1. rhombohedral Ga5Al2PAs6 (R3m): PBEsol formation energy -0.36 eV per atom
2. ZrTa (P4/nmm): SOGGA bulk elastic modulus 130 GPa
3. RbAuF6 (R-3m): CAM-B3LYP bulk elastic modulus 16 GPa
4. HfSiO4 (I41/amd), +3% biaxial strain in the (001) plane: PBEsol εs 12.7 [expt.: unstrained HfSiO4 (I41/amd): static permittivity = 9.71 (powder, LCR meter at 1 MHz)]
5. trigonal In5GaAs3P3 (P3m1): HSE06 calculated Eg^dir 0.717 eV
6. tetragonal KGaTe2 (I4/mcm): PET-OMAD-S (machine-learned potential) volume per atom 30.8 Å³/atom
7. SrZn3 (R-3m): PBEsol directionally averaged resistivity–mean free path product 12.06 10⁻¹⁶ Ω m², (ρλ)_ab 9.565 10⁻¹⁶ Ω m², c-axis resistivity–mean free path product 25.21 10⁻¹⁶ Ω m², VRH Poisson's ratio 0.281, vL (polycrystal) 3.856 km/s, polycrystalline shear wave velocity 2.129 km/s
8. AgPdCuSn (I-4m2): MACE-MPA-0 (machine-learned potential) volume per atom 16.6 Å³/atom
9. orthorhombic Sc2CdGa (Immm): r2SCAN calculated energy gap 0.00 eV
10. tetragonal ZrNi2Si2 (I4/mmm), (110)-plane biaxial strain: -0.75%: r2SCAN mean density of states in a window of roughly ±0.2 eV centred on EF 0.535 states/eV per atom, energy relative to the unstrained structure 1.552 meV atom⁻¹, average in-plane stress (tensile positive) -2.531 GPa
11. tetragonal TaNi3Al2 (P4/mmm): optPBE-vdW (remark: without LO-TO splitting) ω_max(Γ) 323 cm^-1
12. monoclinic ordered Hf0.5Zr0.5SnSe2Te2 (C2/m): HISS (remark: doubtful: it includes the strain energy of another functional's geometry) mixing energy relative to HfSnSe2Te2 and ZrSnSe2Te2 in the P-3m1 structure 0.057 meV atom⁻¹
13. tetragonal Co2PtNiAl2 (P4mm): PET-OMat-S (machine-learned potential) bulk elastic modulus 177 GPa
14. o-HfO2 (Pca2_1): vdW-DF volume per atom 11.7 Å³/atom [expt.: HfO2 (P21/c): volume = 11.53 Å³/atom (diffraction)]
15. trigonal Ba3ZrSnPbO9 (P3m1): HSE06 CBM effective mass 0.32 m_e
16. rhombohedral CdGa4Sb4Te (R3m): HSE06 calculated Eg^dir 0.675 eV [expt.: CdGa4Sb4Te (alloy, F-43m): band gap = 0.8 eV (300 K, handbook value)]
17. rhombohedral Lu3Se2SF3 (R32): PBEsol (remark: without LO-TO splitting) ω_max(Γ) 374 cm^-1
18. rhombohedral Zn5Sn3Se8 (R-3m): PBEsol mean density of states in a window of roughly ±0.4 eV centred on EF 0.174 states/eV per atom
19. orthorhombic RuIr5 (Cmmm), (001)-plane biaxial strain: +3%: r2SCAN length of lattice vector a 3.947 angstrom, lattice parameter b 11.85 angstrom, unit cell dimension c 3.746 angstrom, calculated density 20.14 g cm⁻³, average nearest-neighbor distance 2.707 angstrom, distance from ruthenium to the closest atom in its first coordination shell 2.717 angstrom
20. monoclinic Ir2SbAsSe2 (P2_1): SCAN hole conductivity effective mass (directional harmonic mean) 0.417 m_e
21. monoclinic Ba3IrO6 (C2/m): HSE06 (remark: not the ground state) largest local spin magnetic moment μ_spin 1.469 μ_B
22. trigonal Hf3STe5 (P3m1): r²SCAN+rVV10 softest optical mode frequency at q = 0 (negative if unstable) 17.13 cm^-1
23. tetragonal CuZn2AlS4 (I-4): r2SCAN softest optical mode frequency at q = 0 (negative if unstable) 91.14 cm^-1
24. orthorhombic ZrSn2C3 (Imm2): PBEsol (remark: without LO-TO splitting) ω_max(Γ) 634 cm^-1